Crystal	Symmetry	Method	Remark	Cell volume per atom [A^3/atom]	expt.
Zr2VMn	R-3m	r²SCAN	doubtful	19.2	-
VNa3O8	I-42m	GGA-PBEsol	-	11.6	-
AuIn2Ni3	P6/mmm	SG4	-	16.3	-
Ni2CaSrC2	Fmmm	GGA-PBEsol	-	16.4	-
Ga3InTe2Se2	R3m	PET-OMat-S+D3(BJ) (machine-learned potential)	-	28.3	-
Y6Sb3Te2Se	C2/m	r2SCAN+SOC	-	28.7	-
Al2SrS4	Cccm	r²SCAN	-	23.7	-
NbZr	Imma	MACE-MPA-0 (machine-learned potential)	doubtful: it relaxed to a cell whose proportions differ from the given one's by over 8%	20.4	-
HfY2C3	I4/mmm	HSE06	-	14.9	-
Pb4SSeTe2	R3m	LDA	-	31.8	-
PVO4	I4_1/amd	GGA-PBEsol	-	9.7	PVO4 (Cmcm): volume = 10.65 Å³/atom (diffraction)
AlIr2ZrY	I-4m2	GGA-PBEsol	-	19.5	-